Simulation summary

## Ag₃Br₂Cl in P-3m1, Zn_Ag center (next to 3 Br and 3 Cl), 1 in 12
revPBE+D3(BJ) results
remark: doubtful: it includes the strain energy of another functional's geometry
substitutional energy: 0.3 eV

## magnesium zinc oxide MgZn₂O₃ in P3m1
PBE0@PBE results
calculated largest eigenvalue gap in the neighborhood of the Fermi level: 3.658 eV
calculated HOMO-LUMO gap: 3.658 eV
expt.: MgZn2O3 (alloy, P63mc): band gap 3.99 eV (film, optical transmission)

## β-N₄Si₃, (0001) face, 7.3 Å film
optB88-vdW results
electron affinity χ: 4.1 eV
expt.: N4Si3 (amorphous): electron affinity 2.1 eV

## BiSbTe₃ in C2/m
r²SCAN+D3(BJ) results
calculated energy band gap: 0.2 eV

## Mo in Im-3m, (111) surface, 8.1 Å film
r²SCAN results
surface energy per unit area: 3.3 J/m²
expt.: Mo (Im-3m): mean surface energy 1.96 J/m² (solid-vapor, at the melting point)

## ordered GaSe₀.₅S₀.₅, 2D sheet
r²SCAN results
remark: doubtful
electron affinity χ: 3.5 eV

## ordered Cd₀.₂₅Hg₀.₂₅Zn₀.₅S in P3m1
GGA-PBE results
volume: 23 Å³/atom

## lithium silver phosphide Li₂AgP in P6₃/mmc
LDA results
density of states within about 0.4 eV of the Fermi energy: 0.068 states/eV per atom

## CuAu-ordered Ga2PAs in P-4m2, neutral Ga-on-As antisite, 32-atom cell, from the pure elements
GGA-PBE results
remark: doubtful: it includes the strain energy of another functional's geometry
formation energy E_f: 2.3 eV

## Mg2Si in Fm-3m
r²SCAN results
remark: doubtful: it includes the strain energy of another functional's geometry
enthalpy of formation: -0.2 eV/atom
expt.: formation enthalpy -0.23 eV/atom

## ordered Sn₀.₂₅Si₁.₂₅Ge₀.₅C in P3m1
GGA-PBE results
cell length a: 3.410 Å
lattice parameter c: 17.48 Å

## rock-salt AlN
PBEsol+D3 results
calculated energy band gap: 4.5 eV
expt.: AlN (phase not stated): band gap 6.2 eV (extrapolated to 0 K, Varshni fit)

## As₂In₃N in P3m1, O_N center, 1 in 4
GGA-PBEsol results
density of states within about 0.4 eV of the Fermi energy: 0.135 states/eV per atom

## tungsten molybdenum sulfide WMo₂S₆, 2D sheet
rev-vdW-DF2 results
valence band maximum below the vacuum level: 6.0 eV

## Co-Cu compound CoCu in C2/m
GGA-PBEsol results
volume: 11 Å³/atom

## HfVSe2Te2 in Pm, sheet, 1 layer
GGA-PBE results
density of states within about 0.2 eV of the Fermi energy: 0.476 states/eV per atom
spin polarisation near the Fermi level: 64.23 %
maximum local spin moment: 1.952 Bohr magnetons

## Ta-W compound TaW₃ in Cmmm, (010) face, 9.0 Å film
rev-vdW-DF2 results
density of states within about 0.2 eV of the Fermi energy: 0.688 states/eV per atom

## ordered Al₀.₇₅In₀.₂₅P₀.₅As₀.₂₅Sb₀.₂₅ in Pm
r²SCAN results
mean bond length at the In site for 4-fold coordination: 2.599 Å
mean bond length at the Al site for 4-fold coordination: 2.489 Å

## CoCu2 in I4/mmm, (100) surface, 3.7 Å film
r²SCAN results
E_vac − E_F: 4.4 eV

## GeSSe in Cc, Sb substituting for Se, 12.5% Sb
HSE06@PBE results
calculated HOMO-LUMO gap: 0.671 eV
total magnetization of the cell: 1 Bohr magnetons
maximum local spin moment: 0.247 Bohr magnetons

## TiS2 in P-3m1, sheet, 1 layer
PET-OMAD-S (machine-learned potential) results
remark: doubtful: it includes the strain energy of another functional's geometry
enthalpy of formation: -1.3 eV/atom

## Ni3Fe in I4/mmm, (100) surface, 3.5 Å film
GGA-PBEsol results
surface energy per unit area: 2.7 J/m²

## titanium niobium aluminum carbide Ti₃Nb₃Al₂C₄ in P-3m1, In_Al center, 16.7% In
GGA-PBEsol results
cell length a: 3.084 Å
lattice parameter c: 18.87 Å
average bond length at the dopant site (12 nearest neighbors): 3.007 Å
relative change in volume per atom: 0.867 %

## palladium platinum telluride Pd₃PtTe₄ in P-3m1
r²SCAN results
calculated energy band gap: 0.0 eV